PtTi7C5 in Cm, distant dopant pair | HSE03 | density of states within about 0.4 eV of the Fermi energy: 0.413 states/eV per atom
SrPb3S4 in Cmmm, Sb substituting for S (next to 5 Pb and 1 Sr), 1 in 16 | MACE-MPA-0 (machine-learned potential) | substitution energy: 1.9 eV
AlCoLa in Pbcm, point defect Rh_Co, 1 out of 8 | MACE-MPA-0 (machine-learned potential) | substitution energy: -1.3 eV
Al11RhCa in P-1, neutral point defect C_i, 26-atom simulation cell, with respect to the elemental phases | optB88-vdW (remark: doubtful: it includes the strain energy of another functional's geometry) | E_form: 0.2 eV
VZrSe4 in P2/m, two-dimensional structure, thickness 1 layer | rVV10+SOC | density of states within about 0.2 eV of the Fermi energy: 0.510 states/eV per atom | max. atomic spin moment m_s: 1.239 Bohr magnetons | largest single-atom μ_orb (magnitude): 0.032 Bohr magnetons
Li4IrO5 in I4/m, (110) surface, 9.4 Å film | DFT-PBEsol | calculated band gap: 0.0 eV
HgSn5Se6 in C2/m | DFT-r2SCAN | unit-cell parameter a: 7.317 angstrom | unit cell dimension b: 12.64 angstrom | c lattice constant: 7.307 angstrom
V2CsS2O in P4/mmm, point defect Fe_V, 1 out of 8 | DFT-PBEsol | substitution energy: 1.8 eV
WV2O6 in P42/mnm | DFT-HSE06 | density of states within about 0.4 eV of the Fermi energy: 0.000 states/eV per atom | max. atomic spin moment m_s: 1.649 Bohr magnetons; vs measured: ordered moment 0.9 μB (for V, neutron powder diffraction)
NiScGe in Pnma | DFT-PBEsol | mean atomic volume: 15 Å3/atom
Ti2Ba3O6(101) surface in I4/mmm, 7.8 Å thin film | DFT-r2SCAN | work function φ: 2.2 eV
RbHS(010) surface in P21/m, 15.1 Å thin film | HSE12s | VBM depth below vacuum: 5.4 eV